First-principles data

Q: What does M05 give for ThNBr in P4/nmm (-1% biaxial strain in the (001) plane)?
A: The computed smallest direct gap is 5.132 eV.

Task: estimate the rVV10 result for ordered In₀.₅Ga₀.₅O in P3m1, trigonal.
Answer: volume 15.3 Å³/atom

Task: estimate the optPBE-vdW result for S2 Se3 Te1 V3 in Cm, monoclinic.
Answer: volume 21.2 Å³/atom

Task: estimate the PBEsol result for C1 Ge2 Si7 in R3m, rhombohedral (remark: without LO-TO splitting).
Answer: highest zone-center phonon 626 cm-1

Q: What does PET-MAD-S 1.6 (machine-learned potential) give for TiTaW2Mo4 in P4/mmm?
A: The bulk modulus is 191 GPa.

Task: estimate the HSE06 result for Cu1 In1 S4 Si1 in I-4, tetragonal (+1% biaxial strain in the (001) plane, other dimensions held).
Answer: computed band gap 2.65 eV

Q: What does r2SCAN give for K4 O6 S1 Se1 in P3m1, trigonal (-2% biaxial strain in the (0001) plane)?
A: The static dielectric constant is 7.4.

Task: estimate the r2SCAN result for Cu1 Hf4 Pd1 in P4/mmm, tetragonal.
Answer: density of states within about 0.2 eV of the Fermi level 0.624 states/eV per atom, Drude plasma energy (mean over directions) 3.598 eV, Drude plasma energy (in the basal plane) 4.002 eV, Drude plasma energy (along c) 2.610 eV, resistivity times mean free path, ρλ (mean over directions) 18.42 10⁻¹⁶ Ω m² and resistivity times mean free path, ρλ (in the basal plane) 14.65 10⁻¹⁶ Ω m²

Experiment gives O6 V2 Zn1 (C2/m) at ambient pressure a highest zone-centre phonon of 914 cm⁻¹ (powder, Raman).
Task: estimate the r2SCAN result for O6 V2 Zn1 in Amm2, orthorhombic (at 2 GPa) (remark: without LO-TO splitting).
Answer: highest zone-center phonon 1077 cm-1

Q: What does PBEsol give for Au1 Hf1 Ni1 Ti1 in P4mm, tetragonal?
A: The volume is 16.0 Å³/atom.

Q: What does HSE06+BSE give for Ge2 Mg1 S2 Se1 in I4/mmm, tetragonal?
A: The median energy of the optical transitions is 2.146 eV.

Q: What does optB86b-vdW give for Cd5SSe3Te in R3m (at 2 GPa)?
A: The computed band gap is 0.00 eV.